{"formula": "CaFe2O4-type Y2SrO4", "xc": "PBEsol", "static dielectric constant ε0": 20, "experiment": "static permittivity 15.4 (polycrystal, microwave measurement at 11 GHz)"}
{"formula": "Al3InAg", "sg": "I4mm", "xc": "LDA", "atomic volume [Å^3/atom]": 19}
{"formula": "BiGaS2", "sg": "P2/c", "xc": "r²SCAN", "remark": "doubtful: it includes the strain energy of another functional's geometry", "formation enthalpy [eV atom⁻¹]": -0.5}
{"formula": "Li3Te2", "sg": "P-3m1", "xc": "PET-OMAD-S (machine-learned potential)", "c11 [GPa]": 42.40, "c12 [GPa]": 23.21, "c13 [GPa]": 20.11, "c33 [GPa]": 31.07, "c44 [GPa]": -5.55}
{"formula": "BeSiBi2", "sg": "I-42d", "xc": "HSE06", "calculated band gap [eV]": 0.7}
{"formula": "Ca3SiO", "sg": "Imma", "case": "-2% (001) biaxial strain", "xc": "PBEsol", "remark": "without LO-TO splitting", "top zone-centre optical mode [cm-1]": 423}
{"formula": "Zn2TaHf", "sg": "P4/mmm", "xc": "PET-OMat-S (machine-learned potential)", "formation enthalpy [eV atom⁻¹]": -0.1}
{"formula": "Ca2CuGa", "sg": "Fm-3m", "xc": "PET-OMat-S (machine-learned potential)", "min. optical phonon freq. at Γ (imag. as negative) [cm-1]": 63.67}
{"formula": "CaGeF6", "sg": "Fm-3m", "xc": "r²SCAN", "remark": "without LO-TO splitting", "top zone-centre optical mode [cm-1]": 675}
{"formula": "KGaGeS4", "sg": "I-4", "xc": "PBEsol", "c33 [GPa]": 28.94, "c44 [GPa]": 10.88, "isotropic Poisson ratio (VRH)": 0.265, "longitudinal sound velocity vl (polycrystalline) [km/s]": 3.735, "vt (polycrystal) [km/s]": 2.113, "θD from elastic constants [K]": 237.8}
{"formula": "CaPdAlSi2", "sg": "I-4m2", "xc": "LDA", "electronic DOS in a window of about ±0.2 eV centered on the Fermi energy [states/eV per atom]": 0.223}
{"formula": "MgMnCo2", "sg": "P4/mmm", "case": "-2.25% biaxial strain in the (001) plane", "xc": "PBEsol", "net spin moment [Bohr magnetons per atom]": 0.8}
{"formula": "InCd2KSe4", "sg": "I-42m", "case": "+3% biaxial (001) strain at constant perpendicular cell length", "xc": "MACE-MPA-0 (machine-learned potential)", "remark": "without LO-TO splitting", "top zone-centre optical mode [cm-1]": 180}
{"formula": "AlCoSi", "sg": "P21/m", "xc": "HSE06", "formation enthalpy [eV atom⁻¹]": -0.3}
{"formula": "IrSrGe3", "sg": "I4mm", "xc": "PET-OMat-S (machine-learned potential)", "remark": "without LO-TO splitting", "top zone-centre optical mode [cm-1]": 227}
{"formula": "Cs2Ag2TiS4", "sg": "C222", "xc": "r²SCAN+rVV10", "calculated lowest direct bandgap [eV]": 2.237}
{"formula": "CuNiTaSi2", "sg": "I-4m2", "xc": "SevenNet-0 (machine-learned potential)", "atomic volume [Å^3/atom]": 13}
{"formula": "Ti2CuAl3", "sg": "R-3m", "case": "+2.25% biaxial strain in the (11-20) plane, other dimensions held", "xc": "r²SCAN", "net spin moment [Bohr magnetons per atom]": 0.3}
{"formula": "AgK2Sb", "sg": "Cmcm", "case": "-0.75% uniaxial strain parallel to [100]", "xc": "r²SCAN", "calculated band gap [eV]": 1.4}
{"formula": "Mg2SiO4", "sg": "Fd-3m", "case": "+1% biaxial strain in the (110) plane", "xc": "SCAN+rVV10", "atomic volume [Å^3/atom]": 9, "experiment": "unstrained Mg2SiO4 (Fd-3m): volume 9.36 Å³/atom (diffraction)"}
{"formula": "Pd2BaP2", "sg": "P4/mmm", "case": "lattice fixed to that of CaPd2P2", "xc": "r²SCAN-L", "electronic DOS in a window of about ±0.2 eV centered on the Fermi energy [states/eV per atom]": 0.319}
{"formula": "ZrHfRu2", "sg": "P4/mmm", "case": "on the lattice of ZrTaRu2", "xc": "HSE06", "calculated band gap [eV]": 0.0}
{"formula": "SnHf2Se6", "sg": "P-3m1", "xc": "HSE06+D3", "a-axis lattice constant [angstrom]": 3.764, "unit cell dimension c [angstrom]": 19.04, "density ρ [g/cm3]": 6.751, "avg. NN distance rNN [angstrom]": 2.672, "d_min(Hf–first shell) [angstrom]": 2.665, "longest center-to-vertex distance in the Hf coordination polyhedron [angstrom]": 2.666}
{"formula": "La3As2S", "sg": "P-3m1", "xc": "PBEsol", "c33 [GPa]": 110.1, "c44 [GPa]": 62.86, "direction-averaged Drude plasma frequency [eV]": 3.565, "in-plane Drude plasma frequency [eV]": 3.645, "bare c-axis plasma frequency ωp,c [eV]": 3.398, "direction-averaged ρλ [10⁻¹⁶ Ω m²]": 24.99}
{"formula": "Zn4AgIr2", "sg": "Cmmm", "xc": "PBEsol", "θD from elastic constants [K]": 315.1}
{"formula": "Ba2HfZrN4", "sg": "I-4", "xc": "PET-OMAD-S (machine-learned potential)", "atomic volume [Å^3/atom]": 19}
{"formula": "WNb3CN2", "sg": "Imm2", "xc": "HISS", "calculated band gap [eV]": 0.0}
{"formula": "Hf2Nb2PdIn", "sg": "Pm", "xc": "PET-OMat-S (machine-learned potential)", "largest normal-mode wavenumber at the simulation cell's Brillouin-zone center [cm-1]": 202.5}
{"formula": "SnHgAgCuSe2Te2", "sg": "C2", "case": "+0.8% (010) biaxial strain", "xc": "r²SCAN+D3(BJ)+SOC", "electronic DOS in a window of about ±0.2 eV centered on the Fermi energy [states/eV per atom]": 0.063}
{"formula": "2H-AlCuO2", "case": "+2% (11-20) biaxial strain", "xc": "HSE06", "calculated lowest direct bandgap [eV]": 3.929}
{"formula": "Pd2Hf", "sg": "P6/mmm", "xc": "r²SCAN", "atomic volume [Å^3/atom]": 17}
{"formula": "ZrNi4Ag", "sg": "F-43m", "xc": "PBEsol", "room-temperature resistivity [micro-ohm cm]": 13}